At the GGA-PBEsol level, LaAlO3 (Imma) (+3.6% biaxial strain in the (001) plane, other dimensions held) shows an energy relative to the unstrained structure of 36.91 meV per atom and an average in-plane stress (tensile positive) of 14.23 GPa.
At the GGA-PBE level, α-AlNaO2 (-1.2% biaxial strain in the (0001) plane) shows a conduction-band effective mass of 0.39 m₀.
At the GGA-PBEsol level, O5TaV (Pnma) (-3.6% biaxial strain in the (001) plane) shows a calculated lowest direct band-gap energy E_dir of 2.104 eV.
At the GGA-PBE level, Al6MoNiTi (P2) (at 7.5 GPa) shows a volume per atom of 14.5 Å^3/atom.
According to DFT-LDA, BaSrZr2O6 (P4/mmm) has a calculated electronic band gap of 3.16 eV.
According to GLLB-SC, cubic O3SrTi has a calculated electronic band gap of 3.83 eV. In experiments on it, the band gap is 3.2 eV (powder, photoelectrochemical photocurrent spectrum).
At the GGA-PBEsol level, AlGa2In3Sb6 (P3m1) (P3m1 order with 0% unlike pairs) shows an a of 4.477 Å, a c-axis lattice parameter of 21.89 Å, a ρ of 5.424 g/cm3 and an average nearest-neighbor distance of 2.706 Å.
At the PET-MAD-S 1.6 (machine-learned potential) level, MoW2 (P-3m1) (+3% biaxial strain in the (0001) plane) (remark: without LO-TO splitting) shows a highest phonon wavenumber at q = 0 (without LO–TO splitting) of 181 cm-1.
According to GFN1-xTB (tight binding), Si3Ge5 (P-43m) (+0.5% biaxial strain in the (001) plane) (remark: without LO-TO splitting) has a highest phonon wavenumber at q = 0 (without LO–TO splitting) of 324 cm-1.
At the r²SCAN level, pyrite-type MgTe2 (Pa-3) shows an orientationally averaged effective hole mass (harmonic average) of 0.563 m₀.
According to GGA-PBEsol, YAlO3 (R32) (at 8 GPa) has a volume per atom of 10.9 Å^3/atom. When YAlO3 (P63/mmc) at ambient pressure is measured, the volume is 12.34 Å³/atom (diffraction).
According to DFT-LDA, AlCeCu3Ga (P2/m) (+2.4% biaxial strain in the (010) plane) has an a of 5.110 Å, a lattice constant b of 4.024 Å, a c-axis lattice parameter of 5.190 Å, a ρ of 7.514 g/cm3, an average nearest-neighbor distance of 2.573 Å and a shortest bond length from Al to its first coordination sphere of 2.516 Å.
At the PET-MAD-S 1.6 (machine-learned potential) level, hexagonal MoP (-0.5% biaxial strain in the (0001) plane) shows an energy relative to the unstrained structure of 0.760 meV per atom and an average in-plane stress (tensile positive) of -1.695 GPa.
According to r²SCAN+rVV10, ordered Mg0.5Zn0.5HfO3 (R3) has a shear modulus (VRH average) of 68.28 GPa, a VRH Young's modulus of 180.8 GPa, a c11 of 314.1 GPa, a c12 of 157.8 GPa and a c13 of 96.36 GPa.
According to r²SCAN, Ba2O6ScTa (Pmm2) (-1.5% uniaxial strain along [100]) has a volume per atom of 14.0 Å^3/atom.
At the r²SCAN+rVV10 level, HfS2Se2Sn (P3m1) (on the lattice of SnPtS2Se2) shows a calculated lowest direct band-gap energy E_dir of 1.447 eV.
According to DFT-LDA, InGa3Sb3As (P3m1) has a density of states within about 0.2 eV of the Fermi energy of 0.063 states/eV per atom.
According to GGA-PBEsol, Fe2Ni2PdPt3 (Pmm2) has a volume per atom of 13.1 Å^3/atom.
According to GGA-PBEsol, a freestanding sheet of CdCl2 (remark: without LO-TO splitting) has a highest phonon wavenumber at q = 0 (without LO–TO splitting) of 233 cm-1.
At the vdW-DF-C09 level, LaO2SeTi (P4/mmm) (remark: doubtful: it includes the strain energy of another functional's geometry) shows a formation energy from the elements of -2.54 eV atom⁻¹.
At the mBJ level, GeO6SiTi (P2) (-1.2% uniaxial strain along [001]) (remark: doubtful) shows an orientationally averaged effective hole mass (harmonic average) of 3.323 m₀.
According to DFT-LDA, Te2Zr (P63/mmc) has a total DOS at the Fermi energy of 0.334 states/eV per atom, an energy relative to the 1T phase of 130.0 meV per atom, a shear modulus (VRH average) of 11.05 GPa, a VRH Young's modulus of 30.01 GPa and a polycrystalline Poisson's ratio ν (Hill average) of 0.358.
At the PET-OMat-S (machine-learned potential) level, Mn2Ni5Pt (P4/mmm) shows a minimum optical phonon frequency ω_min at the Γ point (imaginary modes negative) of 120.0 cm-1.
According to GGA-PBEsol, ordered In0.5Ga0.5S (Pmn21) (on the lattice of InGaSe2) has a minimum optical phonon frequency ω_min at the Γ point (imaginary modes negative) of 54.16 cm-1, an average high-frequency dielectric constant of 9.445 and an orientationally averaged refractive index in the long-wavelength limit of 3.073.
According to HSE, tetragonal BaO3Ti has a calculated lowest direct band-gap energy E_dir of 3.607 eV. As measured, it has a smallest direct gap of 3.05 eV (298 K, optical absorption).
According to PET-OMAD-S (machine-learned potential), BaS (P63/mmc) (started as NiAs type) has a formation energy from the elements of -2.01 eV atom⁻¹. In the lab, BaS (Fm-3m) shows a formation enthalpy of -108.1 kcal/mol (298 K).
At the MACE-MPA-0 (machine-learned potential) level, K2LiOs2O6 (R-3) shows a formation energy from the elements of -1.41 eV atom⁻¹.
According to GGA-PBEsol, YScTi2O7 (C2) (+2% uniaxial strain along [100]) (remark: doubtful) has a conduction-band effective mass of 3.59 m₀.
According to GGA-PBEsol, ordered NbAs0.5P0.5 (Pc) has an a of 4.783 Å, a lattice constant b of 9.555 Å, a c-axis lattice parameter of 6.203 Å, a ρ of 7.414 g/cm3, an average nearest-neighbor distance of 2.527 Å and an interaxial angle β in the conventional cell of 112.8 degrees.
According to rigid-ion Morse (force field), MgO (Fm-3m) (-0.8% biaxial strain in the (111) plane) has a volume per atom of 9.4 Å^3/atom. When unstrained MgO (Fm-3m) is measured, the volume is 9.33 Å³/atom (diffraction).
At the GGA-PBEsol level, KLiBi2O6 (R32) (on the lattice of KLiNb2O6) (remark: doubtful) shows an orientationally averaged effective hole mass (harmonic average) of 2.541 m₀.
According to GGA-PBE, CoCuSn2 (P-6m2) has a volume per atom of 18.1 Å^3/atom.